DFT results

compound  space group  case  theory  remark  result  experiment
KCuH2  I-42d  neutral K vacancy, 32-atom cell  WC  -  calculated widest gap near the Fermi level 2.263 eV; calculated gap between filled and empty levels 0.000 eV  -
InPO4  I41/amd  -  HSE06  -  calculated widest gap near the Fermi level 5.134 eV; calculated gap between filled and empty levels 5.134 eV  InPO4 (orthorhombic, Cmcm): band gap 4.5 eV
tetragonal GeSi6  I4_1/amd  Si-site As (site 2 of 3), 1.67% As  HSE06  -  calculated widest gap near the Fermi level 0.954 eV; calculated gap between filled and empty levels 0.000 eV  -
monoclinic NaHClBr  Cm  Br-site S, 1 in 9  RS-DDH  doubtful  calculated widest gap near the Fermi level 4.195 eV  -
orthorhombic BaCaZnS3  Cmcm  neutral Ca interstitial, 36-atom cell  HSE06  -  calculated widest gap near the Fermi level 2.873 eV; calculated gap between filled and empty levels 0.000 eV  -
monoclinic LiSb3O8  P2_1/c  Li-site Mg, 1 in 4  HSE06  -  calculated widest gap near the Fermi level 2.643 eV; calculated gap between filled and empty levels 0.000 eV  -
tetragonal Sc2InN3  P4/mmm  N-site S (next to 1 In and 5 Sc), 1 in 24  HSE06  -  calculated widest gap near the Fermi level 0.992 eV; calculated gap between filled and empty levels 0.000 eV  -
monoclinic ordered GeS0.25Se0.75  P2_1/m  -  LDA  doubtful: it relaxed to a cell whose proportions differ from the given one's by over 8%  calculated widest gap near the Fermi level 0.606 eV; calculated gap between filled and empty levels 0.606 eV  GeS0.25Se0.75 (alloy, Pnma): band gap 1.27 eV (nanostructure, diffuse reflectance)
monoclinic strontium dialuminate  C2/c  Al-site Au (site 1 of 2), 1 in 8  M05-2X  -  calculated widest gap near the Fermi level 6.168 eV; calculated gap between filled and empty levels 6.168 eV  SrAl4O7 (C2/c): optical gap 5.11 eV (powder, doped with 15% Dy3+, combustion synthesis, UV absorption)
orthorhombic MgCd2S2Se  Imm2  Se-site Sb, 1 in 5  LDA  doubtful  calculated widest gap near the Fermi level 0.401 eV  -
monoclinic EuMoO4Cl  C2/m  -  TASK  -  calculated widest gap near the Fermi level 3.394 eV; calculated gap between filled and empty levels 0.000 eV  -
trigonal Hf2ZrTi2S10  P-3m1  -  HSE06+D3(BJ)  -  calculated widest gap near the Fermi level 1.116 eV; calculated gap between filled and empty levels 1.116 eV  -
M'-type lutetium tantalate  -  -  r2SCAN  -  calculated widest gap near the Fermi level 4.553 eV; calculated gap between filled and empty levels 4.553 eV  -
monoclinic SnSi2Ge3  Pm  neutral Ge on the Si site (site 2 of 4), 24-atom cell  HSE06  -  calculated widest gap near the Fermi level 0.699 eV; calculated gap between filled and empty levels 0.699 eV  -
stannite Cu2ZnSiTe4  -  Zn-site Ru, 1 in 5  r2SCAN0  doubtful  calculated widest gap near the Fermi level 0.902 eV; calculated gap between filled and empty levels 0.902 eV  undoped Cu2ZnSiTe4 (stannite, I-42m): band gap 1.47 eV (300 K, direct)
In4Ga3BP8  P2  neutral P vacancy (site 3 of 4), 32-atom cell  HSE06  -  calculated widest gap near the Fermi level 0.648 eV; calculated gap between filled and empty levels 0.000 eV  -